Calculated properties

Q: What does DFT (PBEsol) give for the (001) surface of YbNiGa (Pnma) (3.7 Å film)?
A: The work function Φ is 2.75 eV.

Q: What does DFT (PBEsol) give for yttrium fluoroselenide (YSeF) (Pnma)?
A: The length of lattice vector a is 11.39 Å, the b lattice parameter is 4.052 Å and the cell parameter along the c axis is 5.559 Å.
When YSeF (Pnma) is measured, a = 9.912, b = 4.08, c = 6.314 Å (diffraction, on the paper's own axes).

Q: What does HSE06 hybrid DFT give for a N(O) center (site 1 of 3) in B-vanadium(V) oxide (dopant: N, 3.33%)?
A: The length of lattice vector a is 11.85 Å, the b lattice parameter is 4.664 Å, the cell parameter along the c axis is 5.382 Å, the doped-site bond distance d_avg, averaged over the 2 nearest neighbours is 1.854 Å and the relative variation of the volume per atom is 0.984 %.

Q: What does r2SCAN meta-GGA give for Mg4Au6InHg (P2/m)?
A: The volume is 18.2 Å³/atom.

Task: estimate the DFT (PBEsol) result for the (110) surface of CuAu (Pm-3m) (t_film = 4.3 Å).
Answer: specific surface energy 1.28 J m-2

Q: What does HSE06 hybrid DFT give for a neutral V(N) center (site 3 of 3) in W3Ti2N5 (P-6m2) (40-atom supercell, elemental reference states) (remark: doubtful: it includes the strain energy of another functional's geometry)?
A: The defect formation enthalpy ΔHf is 0.94 eV.

Task: estimate the HSE03 result for the (11-20) surface of ZrTa2WC4 (R3m) (7.9 Å film) (remark: doubtful: it includes the strain energy of another functional's geometry).
Answer: specific surface energy 3.25 J m-2

Q: What does PBEsol+D3 give for In4AgCuAs2Te4 (C222) (remark: doubtful: it includes the strain energy of another functional's geometry)?
A: The formation enthalpy is -0.19 eV/atom.

Task: estimate the DFT (PBEsol) result for the (010) surface of Ag2SiSe3 (P21/c) (6.9 Å film).
Answer: calculated bandgap 1.47 eV

Task: estimate the MACE-MPA-0+D3(BJ) (machine-learned potential) result for the (110) surface of magnesium tin nitride (MgSnN2) (I-42d) (t_film = 6.8 Å).
Answer: specific surface energy 2.01 J m-2

Q: What does HSEsol give for the (001) surface of Ag4Au4Pt (I4/mmm) (t_film = 4.1 Å)?
A: The calculated bandgap is 0.00 eV.

Task: estimate the mTASK result for the (010) surface of GaAl2B2N5 (Imm2) (7.1 Å film).
Answer: IP 3.45 eV

Q: What does r2SCAN meta-GGA give for Zr substituting for Ta (6-fold site) in Ta3C2 (R-3m) (1 in 21)?
A: The length of lattice vector a is 3.143 Å, the cell parameter along the c axis is 22.47 Å, the doped-site bond distance d_avg, averaged over the 6 nearest neighbours is 2.288 Å and the relative variation of the volume per atom is 0.816 %.

Q: What does r2SCAN+rVV10 give for Ni2Cu2RhTa (Imm2)?
A: The D(E) averaged from about 0.4 eV below to about 0.4 eV above EF is 0.689 states/eV per atom and the alloy formation enthalpy from the F-43m parent compounds TaRhNi4 and TaRhCu4 is 13.91 meV atom⁻¹.

Task: estimate the r2SCAN meta-GGA result for AlGaIrCa (C2/m).
Answer: formation enthalpy -0.72 eV/atom

Task: estimate the r2SCAN meta-GGA result for the (100) surface of GaRhZr4 (I422) (t_film = 6.6 Å).
Answer: average nearest-neighbor distance ⟨dNN⟩ 2.667 Å, slab thickness between the outermost nuclei 4.779 Å and separation of the closest pair of atoms 2.543 Å

Q: What does DFT (PBEsol) give for Al2ZnSc3 (P4/mmm)?
A: The D(E) averaged from about 0.2 eV below to about 0.2 eV above EF is 0.532 states/eV per atom.

Task: estimate the HSE06 hybrid DFT result for the (11-20) surface of AlV2N (R-3m) (t_film = 7.1 Å) (remark: doubtful: it includes the strain energy of another functional's geometry).
Answer: specific surface energy 2.23 J m-2

Task: estimate the r2SCAN meta-GGA result for the (001) surface of monoclinic sodium hexafluoroscandate (t_film = 16.2 Å).
Answer: calculated bandgap 7.28 eV

Task: estimate the HSE06 hybrid DFT result for a slab model of the (0001) surface of Ni3Rh2 (~10 Å thick ({111} of the parent cubic lattice), outermost Ni replaced by Cu).
Answer: work function Φ 4.86 eV

Q: What does rVV10 give for a sheet of SnSe (P21/m) (1 layer) (remark: doubtful: the cells may differ in a second way, such as a distortion that only some of them made, so their differences needn't come from the stated change)?
A: The IP is 4.44 eV.
Experimentally, SnSe (orthorhombic (GeS-type, Pnma)) has an ionisation energy of 4.92 eV ((100) face, XPS secondary cut-off).

Task: estimate the r2SCAN meta-GGA result for the (100) surface of SnAu3In (Pmmn) (t_film = 11.1 Å).
Answer: specific surface energy 0.64 J m-2

Task: estimate the DFT-LDA result for SnGeSTe (Pm).
Answer: CBM effective mass 0.26 m₀

Q: What does r2SCAN meta-GGA give for the (100) surface of Cs2IrClBr5 (I4mm) (7.4 Å film)?
A: The IP is 6.12 eV.